Simulation summary

Compound; Space group; Case; Functional; Remark; Result; experiment
iridium; Fm-3m, #225; -; r2SCAN; -; unit-cell parameter a 3.853 Å; -
rock-salt Ga₀.₇₅Sc₀.₂₅N doped with 2.08 at.% Y (cation basis); -; zero stress, one Ga₃₅Sc₁₂YN₄₈ special quasirandom structure (SQS); PBEsol; not checked against measurements; a lattice parameter 4.309 Å; -
Te-alloyed polar Pca2₁ HfO₂ with Te on 6.25% of cation sites; -; zero stress, one Hf₃₀Te₂O₆₄ special quasirandom structure (SQS); PBEsol; not checked against measurements; "a lattice parameter 5.251 Å; lattice parameter b 5.036 Å; unit-cell parameter c 5.054 Å"; -
(Mg, Si)-codoped w-AlN with Mg on 8.33% and Si on 8.33% of cation sites; -; (0001) thin film under -2% biaxial strain, one quasirandom Al₄₀Mg₄Si₄N₄₈ supercell; PBEsol; not checked against measurements; "a lattice parameter 3.056 Å; unit-cell parameter c 5.053 Å"; -
BiScO₃ with the perovskite structure; -; space group R3c, zero stress, pseudocubic axes with a ≤ b ≤ c; LDA; this method missed its lab check; "unit cell parameter a 4.028 Å; b 4.028 Å; c-axis length 4.028 Å; unit-cell volume per formula unit (V/Z) 65.36 Å^3"; -
wurtzite BeO with Zn on 41.7% of the cation sites; -; stress-free, one quasi-random Be28Zn20O48 cell; r2SCAN; not checked against measurements; "a lattice parameter 2.920 Å; unit-cell parameter c 4.728 Å"; -
Sn-doped polar orthorhombic (Pca2_1) Hf₀.₅Zr₀.₅O₂ with Sn on 6.25% of the cation sites and uncompensated vacancies on 3.12% of the O sites; -; zero stress, one Hf₁₅Zr₁₅Sn₂O₆₂ special quasirandom structure (SQS); HSE06; not checked against measurements; "a lattice parameter 5.281 Å; lattice parameter b 5.033 Å; unit-cell parameter c 5.091 Å"; -
polar Pca2₁ phase of Hf₀.₅Zr₀.₅O₂ with 6.25 cat.% Al and compensating vacancies on 1.56% of O sites; -; (111) thin film under -1% biaxial strain, one quasirandom Hf₁₅Zr₁₅Al₂O₆₃ supercell; r2SCAN; not checked against measurements; "a lattice parameter 5.243 Å; lattice parameter b 5.021 Å; unit-cell parameter c 5.044 Å"; -
In-doped wurtzite AlN with In on 33.3% of cation sites; -; zero stress, one Al₃₂In₁₆N₄₈ special quasirandom structure (SQS); LDA; not checked against measurements; "a lattice parameter 3.219 Å; unit-cell parameter c 5.196 Å"; -
rutile TiO2 with 1 Mg for Ti and 1 O vacancy in 8 formula units; -; lowest arrangement found, (001) film at -2% biaxial strain, space group Cm, the ideal rutile cell's axes a ≤ b; PBEsol; not checked against measurements; "unit cell parameter a 4.518 Å; b 4.518 Å; c-axis length 3.016 Å; unit-cell volume per formula unit (V/Z) 30.77 Å^3; maximum absolute deviation of the lattice angles α, β, γ from 90° 1.6 deg"; -
rutile-structured TiO₂ with Ti-site co-substitution of 2 Ga and 2 Ta per 8-f.u. supercell; -; lowest-energy arrangement identified, zero stress, space group Cm (No. 8), axes of the ideal rutile cell with a ≤ b; r²SCAN+rVV10; not checked against measurements; "unit cell parameter a 4.617 Å; b 4.617 Å; c-axis length 2.986 Å; unit-cell volume per formula unit (V/Z) 31.82 Å^3; maximum absolute deviation of the lattice angles α, β, γ from 90° 0.4 deg"; -
wurtzite AlN with Lu on 8.33% of the cation sites; -; (0001) film at +2% biaxial strain, one quasi-random Al44Lu4N48 cell; PBEsol; not checked against measurements; "a lattice parameter 3.228 Å; unit-cell parameter c 4.935 Å"; -
Li₂AuIn; F-43m, #216; -; RPBE; -; unit-cell parameter a 6.622 Å; a = 6.466 Å (diffraction)
Pca2₁ Hf₀.₅Zr₀.₅O₂ with 6.25% La on cation sites and 3.12% F on anion sites; -; zero stress, one Hf₁₅Zr₁₅La₂O₆₂F₂ special quasirandom structure (SQS); r²SCAN+rVV10; not checked against measurements; "a lattice parameter 5.289 Å; lattice parameter b 5.084 Å; unit-cell parameter c 5.110 Å"; -
B-doped wurtzite Ga₀.₇₅Sc₀.₂₅N with B on 8.33% of cation sites; -; zero stress, one Ga₃₂Sc₁₂B₄N₄₈ special quasirandom structure (SQS); HSE06; not checked against measurements; "a lattice parameter 3.254 Å; unit-cell parameter c 5.134 Å"; -
CdSnO₃ with the perovskite structure; -; space group Pnma, zero stress, pseudocubic axes with a ≤ b ≤ c; PBEsol; -; "unit cell parameter a 3.914 Å; b 3.914 Å; c-axis length 3.957 Å; unit-cell volume per formula unit (V/Z) 60.60 Å^3"; -
SrTiO₃-based perovskite alloy with 1 La on the Sr sublattice and 1 Sc on the Ti sublattice per 8 formula units; -; one quasi-random cell, stress-free, space group R3, pseudocubic axes a ≤ b ≤ c; LDA; "not checked against measurements; its symmetry isn't settled"; "unit cell parameter a 3.874 Å; b 3.874 Å; c-axis length 3.874 Å; unit-cell volume per formula unit (V/Z) 58.15 Å^3; average M–X–M angle between connected octahedra 166.3 deg; maximum absolute deviation of the lattice angles α, β, γ from 90° 0.2 deg"; -
HfAu; P4/nmm; -; r2SCAN; -; "unit-cell parameter a 3.491 Å; c-axis length 6.330 Å"; a = 3.46 Å (TiCu type (B11))
Na; Im-3m; -; RPBE; -; unit-cell parameter a 4.291 Å; a = 4.25 Å
scandium-doped zinc blende AlN, 66.7 at.% on the cation sublattice; -; zero stress, one Sc₃₂Al₁₆N₄₈ special quasirandom structure (SQS); PBEsol; -; a lattice parameter 4.688 Å; -
polar orthorhombic (Pca21) ZrO2 with Lu on 3.12% of the cation sites and Ta on 3.12% of the cation sites; -; stress-free, one quasi-random Zr30LuTaO64 cell; r²SCAN+rVV10; not checked against measurements; "a lattice parameter 5.270 Å; lattice parameter b 5.060 Å; unit-cell parameter c 5.083 Å"; -
rs-MgO; -; epitaxial (001) film, +2% in-plane biaxial strain, I4/mmm symmetry, axes apc ≤ bpc; LDA; not checked against measurements; "unit cell parameter a 4.245 Å; b 4.245 Å; c-axis length 4.116 Å; unit-cell volume per formula unit (V/Z) 18.54 Å^3"; -
(Zn, Zr)-codoped w-GaN with Zn on 8.33% and Zr on 8.33% of cation sites; -; (0001) thin film under 0% biaxial strain, one quasirandom Ga₄₀Zn₄Zr₄N₄₈ supercell; r²SCAN+rVV10; not checked against measurements; "a lattice parameter 3.224 Å; unit-cell parameter c 5.194 Å"; -
cation-deficient wurtzite ZnO with 4.17% of cation sites vacant to compensate La on 8.33% of cation sites; -; zero stress, one Zn₄₂La₄O₄₈ special quasirandom structure (SQS); r2SCAN; not checked against measurements; "a lattice parameter 3.255 Å; unit-cell parameter c 5.308 Å"; -